Computed values

[PBE] In4AlB3Sb4As4 [Imm2]: formation energy per atom = 0.20 eV atom⁻¹
[PBE] ordered Ga0.8Al0.2As [R3m, #160]: formation energy per atom = -0.37 eV atom⁻¹
[PBE] GaIn2Te2S2 [Pm, #6]: formation energy per atom = -0.33 eV atom⁻¹
[LDA] B32 ZnLi (remark: doubtful: it includes the strain energy of another functional's geometry): formation energy per atom = -0.23 eV atom⁻¹
[PW91] RuIr3Si8 (ruthenium iridium silicide) [Cmmm, #65] (remark: doubtful: it includes the strain energy of another functional's geometry): formation energy per atom = -0.41 eV atom⁻¹
[PBE] ordered Hf0.25Ti0.75Si2 [C222, #21]: formation energy per atom = -0.53 eV atom⁻¹
[r²SCAN+D4] ordered In0.25Ga0.75Se [P2_1/m, #11], 2D sheet, thickness 1 layer: formation energy per atom = -0.62 eV atom⁻¹
[PBE] rutile MoO2 [P42/mnm]: formation energy per atom = -1.76 eV atom⁻¹ [expt.: formation enthalpy -130 kcal/mol (tetragonal, TiO2 type, 298 K)]
[PBEsol] LiBC5 [Amm2, #38] (remark: doubtful: it includes the strain energy of another functional's geometry): formation energy per atom = -0.16 eV atom⁻¹
[PBE+D3(BJ)] MgInAlO4 [R3m] (remark: doubtful: it includes the strain energy of another functional's geometry): formation energy per atom = -2.47 eV atom⁻¹
[PBEsol] Fe5Co2Ni3 [P4/mmm]: formation energy per atom = 0.00 eV atom⁻¹
[PET-OMAD-S+D3(BJ) (machine-learned potential)] ordered Hf0.75Zr0.25Se2 [P2/m, #10]: formation energy per atom = -1.31 eV atom⁻¹
[MACE-MPA-0 (machine-learned potential)] Rb4PtPdC4 [P-3m1]: formation energy per atom = -0.08 eV atom⁻¹
[PET-OMat-S (machine-learned potential)] intermetallic LiNi2Sn [Fm-3m, #225]: formation energy per atom = -0.27 eV atom⁻¹
[MS2] β-quartz GeO2 (remark: doubtful: it includes the strain energy of another functional's geometry): formation energy per atom = -1.52 eV atom⁻¹ [expt.: GeO2 (phase not stated): formation enthalpy -536.8 kJ/mol (298 K)]
[PBEsol] CdHgZnTe3 [Imm2]: formation energy per atom = -0.29 eV atom⁻¹
[PBEsol] Sc4Sb4SeS5Te6, 2D sheet: formation energy per atom = -0.82 eV atom⁻¹
[PBEsol] PbAs2O6 [P-31m, #162] (remark: doubtful: it includes the strain energy of another functional's geometry): formation energy per atom = -1.30 eV atom⁻¹
[LDA] V2MnGaO6 (vanadium manganese gallium oxide) [R3, #146] (remark: doubtful: it includes the strain energy of another functional's geometry): formation energy per atom = -2.35 eV atom⁻¹
[PET-OMAD-S+D3(BJ) (machine-learned potential)] LaY3Ge2I4 [Pm]: formation energy per atom = -1.46 eV atom⁻¹
[PET-OMat-S (machine-learned potential)] RuNiGe2 [P21]: formation energy per atom = -0.25 eV atom⁻¹
[MACE-MPA-0+D3(BJ) (machine-learned potential)] HfPtS4 (hafnium platinum sulfide) [P2/m, #10], 2D sheet, thickness 1 layer: formation energy per atom = -0.85 eV atom⁻¹
[LAK] Ru3RhCo2Al6 [Cmmm] (remark: doubtful: it includes the strain energy of another functional's geometry): formation energy per atom = -0.73 eV atom⁻¹
[PET-OMat-S (machine-learned potential)] intermetallic NaIn3 [Fm-3m, #225]: formation energy per atom = -0.10 eV atom⁻¹
[PBE] ordered AlSe0.5S0.5 [Pmn2_1, #31]: formation energy per atom = -0.74 eV atom⁻¹
[MACE-MPA-0+D3(BJ) (machine-learned potential)] Mg3SeO6 [R-3]: formation energy per atom = -2.19 eV atom⁻¹
[PBE] ZnCd2MgS2O2 [Amm2, #38]: formation energy per atom = -1.17 eV atom⁻¹
[MACE-MPA-0 (machine-learned potential)] Hf4SeS3Te4 [P3m1], sheet, 1 layer (remark: doubtful: it includes the strain energy of another functional's geometry): formation energy per atom = -1.19 eV atom⁻¹
[MACE-MPA-0 (machine-learned potential)] CdZnGa4O8 (cadmium zinc gallium oxide) [F-43m, #216]: formation energy per atom = -1.85 eV atom⁻¹
[PET-MAD-S 1.6 (machine-learned potential)] Cu2TlSe2 (copper thallium selenide) [I4/mmm, #139]: formation energy per atom = -0.32 eV atom⁻¹ [expt.: formation enthalpy -118.6 kJ/mol (298 K, EMF of cells with a Cu+ solid electrolyte)]
[SevenNet-l3i5 (machine-learned potential)] PtNiGeSi [Pmn21]: formation energy per atom = -0.51 eV atom⁻¹
[PBEsol] B6AlInP4As4 [P1, #1]: formation energy per atom = 0.00 eV atom⁻¹